Q: What does r2SCAN meta-GGA give for rutile GeO2(110) surface (9.5 Å slab) (remark: doubtful: it includes the strain energy of another functional's geometry)?
A: The E_surf is 1.23 J m⁻².

Task: estimate the PBE+D3(BJ) result for a neutral vacant Se site (VSe) (2-fold site) in Sb2Se3 (Pnma) (40-atom simulation cell).
Answer: computed max. energy gap near E_F 0.331 eV and computed HOMO-LUMO gap 0.331 eV
As measured, undoped Sb2Se3 (orthorhombic, Pnma) has a band gap of 1.2 eV.

Q: What does DFT (PBEsol) give for a (11-20) slab of sodium palladium carbide (Na2PdC2) (P-3m1) (4.5 Å slab)?
A: The E_vac − E_VBM is 3.17 eV.

Task: estimate the DFT (PBE) result for a Ga atom occupying a Zn lattice site (GaZn) in magnesium cadmium zinc telluride (MgCdZnTe3) (P3m1) (1-in-4 replacement) (remark: doubtful: the moment doesn't fit the electron count, so bands are partly filled on this k-mesh).
Answer: total magnetic moment per cell 0.556 μB and largest single-site spin moment (m_max) 0.116 μB

Task: estimate the DFT (PBE) result for SnSi2O6 (C2) (remark: doubtful: it includes the strain energy of another functional's geometry).
Answer: heat of formation -2.25 eV per atom

Task: estimate the MACE-MPA-0 (machine-learned potential) result for FeNbO4 (Cmmm) (remark: not the ground state; without LO-TO splitting).
Answer: maximum zone-center phonon frequency (no LO-TO splitting) 741 cm-1
Measurements on FeNbO4 (monoclinic, ordered wolframite type, P2/c) find a highest zone-centre phonon of 818 cm⁻¹ (powder, Raman).

Q: What does PET-OMat-S (machine-learned potential) give for a neutral vacant Ir site (VIr) in cubic Laves phase ScIr2 (24-atom supercell, Ir-rich conditions)?
A: The formation energy is 1.97 eV.

Task: estimate the revTPSS result for a neutral Sb-on-Te antisite (3-fold site) in SnSb2S2Te2 (R3m) (28-atom cell, from the pure elements) (remark: doubtful: it includes the strain energy of another functional's geometry).
Answer: formation energy 0.07 eV

Task: estimate the EAM (force field) result for the (10-10) surface of Al2Cu (P-3m1) (12.3 Å film).
Answer: E_surf 1.24 J m⁻²

Q: What does DFT-LDA give for a neutral vacant O site (VO) (next to 2 Hf and 1 Sn) in tin hafnium oxide (SnHfO4) (Cmmm) (24-atom supercell, referenced to the pure elements) (remark: doubtful: it includes the strain energy of another functional's geometry)?
A: The formation energy is 5.15 eV.

Q: What does HSE06@PBE give for HfGeO4 (Cmmm)?
A: The computed electronic band gap is 3.22 eV.

Task: estimate the WC result for Zn3Si2GeN6 (C2/m).
Answer: computed electronic band gap 1.54 eV

Q: What does PW91 give for A15 Nb3Ga?
A: The DOS near E_F (about ±0.4 eV) is 1.267 states/eV per atom.

Task: estimate the PET-OMat-S (machine-learned potential) result for a (100) slab of ruthenium palladium nickel silicide (RuPdNiSi6) (I4mm) (5.9 Å slab).
Answer: E_surf 1.17 J m⁻²

Task: estimate the DFT (PBEsol) result for B2Te5(100) surface (I4/m) (12.0 Å slab) (remark: doubtful: it includes the strain energy of another functional's geometry).
Answer: E_surf 0.25 J m⁻²

Task: estimate the PET-OMAD-S (machine-learned potential) result for a neutral H interstitial in rock-salt SnSb (Fm-3m) (32-atom cell, Sb-rich).
Answer: formation energy 0.81 eV

Q: What does DFT (PBEsol) give for CsCl-type RhAl(110) surface (4.2 Å slab)?
A: The DOS near E_F (about ±0.2 eV) is 0.577 states/eV per atom.

Task: estimate the r2SCAN meta-GGA result for a neutral vacant Cd site (VCd) in spinel CdGa2O4 (28-atom simulation cell).
Answer: total magnetic moment per cell 1.999 μB and largest single-site spin moment (m_max) 0.430 μB

Task: estimate the SevenNet-l3i5 (machine-learned potential) result for ordered Ga0.5Al0.5Bi(11-20) surface (P3m1) (11.2 Å slab).
Answer: E_surf 0.30 J m⁻²

Task: estimate the DFT-LDA result for intermetallic CoCuAl2(010) surface (Cmmm) (9.8 Å slab).
Answer: mean NN distance 2.376 angstrom, slab thickness d between the centres of the outermost atoms 8.495 angstrom and minimum atomic pair distance r_min 2.325 angstrom

Q: What does DFT (PBE) give for the (010) surface of Na2PtO2 (Immm) (4.6 Å film)?
A: The mean NN distance is 2.142 angstrom, the slab thickness d between the centres of the outermost atoms is 2.360 angstrom and the minimum atomic pair distance r_min is 2.061 angstrom.

Q: What does HSE06+D3(BJ)-ATM give for a neutral O vacancy in Sc2O2Se (I4/mmm) (25-atom cell)?
A: The computed max. energy gap near E_F is 1.192 eV and the computed HOMO-LUMO gap is 0.662 eV.

Q: What does PET-OMat-S (machine-learned potential) give for the (10-10) surface of Ti4Al2CN (P-3m1) (5.2 Å film)?
A: The E_surf is 2.27 J m⁻².

Q: What does PET-MAD-S 1.6 (machine-learned potential) give for the (100) surface of MgCuSe2 (Pmn21) (4.0 Å film)?
A: The E_surf is 0.39 J m⁻².

Q: What does DFT (PBE) give for intermetallic FeCo2(001) surface (I4/mmm) (21.3 Å slab)?
A: The magnetic moment is 1.91 μ_B/atom.

Q: What does r2SCAN meta-GGA give for ordered Ge0.5Si0.5O2(010) surface (Cmmm) (9.2 Å slab)?
A: The conduction band minimum below the vacuum level is 5.16 eV.

Q: What does DFT (PBEsol) give for ordered In0.8Al0.2N(110) surface (C2/m) (6.1 Å slab)?
A: The computed electronic band gap is 0.00 eV.

Q: What does DFT (PBEsol) give for a (110) slab of hafnium zirconium niobium nitride (HfZrNbN3) (I4mm) (4.5 Å slab)?
A: The E_surf is 1.56 J m⁻².

Task: estimate the rev-vdW-DF2 result for a (110)-cut slab of Cd2As2O7 (roughly 11 Å in thickness, outermost O sites occupied by Se).
Answer: conduction band minimum below the vacuum level 4.85 eV

Task: estimate the DFT (PBEsol) result for an Ag atom occupying a Ni lattice site (AgNi) in B2 NiMn (1-in-16 replacement).
Answer: substitutional energy 1.29 eV

Q: What does MACE-MPA-0 (machine-learned potential) give for Ni2GeSi (Pmc21)?
A: The average volume per atom is 12.9 Å^3/atom.

Q: What does HSE06 hybrid DFT give for the (100) surface of LiP5 (Pna21) (10.5 Å film)?
A: The conduction band minimum below the vacuum level is 3.55 eV.